Simulation summary

formula  symmetry  system  theory  remark  result  lab value
palladium(II) selenate  C2/c, monoclinic  -  r²SCAN  -  lattice thermal conductivity in its best direction at 300 K by the Boltzmann equation in r2SCAN 7.54 W/(m K)  -
Ba2BiH  P4/nmm, tetragonal  -  r²SCAN  -  density 6.03 g/cm³; energy above competing phases -40 meV/atom; cohesive energy 3.20 eV/atom  -
Fe5Co4  I4/mmm, tetragonal  -  r²SCAN  -  largest atomic moment 3.09 μB; magnetisation 2.48 T; size of the spin polarisation at Fermi level 20 %; lead of parallel spins over the best other order 101 meV per magnetic atom  -
MgZn3O4  Pmn21, orthorhombic  -  DD-r2SCANH with spin-orbit coupling  -  calculated band gap 4.40 eV  MgZn3O4 (alloy, P63mc): band gap = 3.83 eV (film, optical absorption)
ZnBeTe2  I-42d, tetragonal  -  r2SCANh  -  net magnetic moment 0.00 μB/atom  -
V3Re  Fm-3m  (110) surface  r²SCAN  -  work function 4.75 eV  -
MnInBr3  Pnma, orthorhombic  -  r2SCAN+U+rVV10  -  shear modulus 12 GPa; Young's modulus 30 GPa  -
BaCa2P2  P-3m1, trigonal  -  r2SCAN+rVV10  -  formation energy -1.36 eV/atom  -
ZrMoN2  Pnma, orthorhombic  -  Boltzmann equation in r2SCAN  without scattering by electrons; metallic, and in good metals electrons carry most of the heat; the lattice part leaves out scattering by electrons, so may be too high  ratio of the best direction's lattice thermal conductivity to the worst's at 300 K by the Boltzmann equation in r2SCAN 1.55; lattice thermal conductivity in its worst direction at 300 K by the Boltzmann equation in r2SCAN 12.53 W/(m K); mean lattice thermal conductivity in r2SCAN at 300 K 14.88 W/(m K)  -
chalcopyrite silver gallium diselenide  -  -  perturbation theory (r2SCAN)  -  electronic permittivity, as AMSET was given it 7.8  -
Zn2Sn2SbP3  C2, monoclinic  -  DD-r2SCANH with spin-orbit coupling  -  excess of the least direct gap over the band gap by DD-r2SCANH 0.00 eV  -
NbRh7  Fm-3m, cubic  (110) surface plane  r²SCAN  -  surface energy 2.58 J/m2  -